At the r²SCAN level, CsHSO4 (P21/c) shows a lattice constant a of 8.171 Å, a lattice constant b of 5.777 Å, a lattice constant c of 11.05 Å and a β of the conventional cell of 119.2 °. In experiments on CsHSO4 (P21/c), a = 7.781, b = 8.147, c = 7.722 Å (single crystal, single-crystal X-ray diffraction, on the paper's own axes).

At the LDA level, a (1 1 0) slab of AgCu₃O₂ (Cmce) (8.7 Å thick) shows a surface energy of 1.12 J/m².

At the vdW-DF2 level, Hg substituting for In (site 2 of 2) in In3AlN2P2 (Cmm2) (8.33% Hg) shows a density of states within about 0.4 eV of the Fermi level of 0.134 states/eV per atom.

According to PBE0, a neutral oxygen-site vacancy (VO) (site 2 of 3) in TiSi₃O₈ (Cmmm) (24-atom supercell) has a computed gap between filled and empty levels of 2.786 eV.

According to GGA-PBEsol, TiNiSi (P6̄2m) has a density of states within about 0.4 eV of the Fermi level of 0.606 states/eV per atom.

According to GGA-PBE, neutral antisite silicon on the titanium sublattice (SiTi) in Ti₂CoNiSi₈ (Cmmm) (24-atom supercell) has a mean outward shift of the defect site's first shell of neighbours of 0.009 Å and a largest shift of a host atom of 0.026 Å.

According to r²SCAN, a (100) film of PtGe2 (about 12 Å thick, with Pb for the outermost Ge) has a work function of 4.24 eV.

At the MACE-MPA-0 (machine-learned potential) level, YHO₂ (Pmn2₁) shows an energy of formation of -2.79 eV per atom.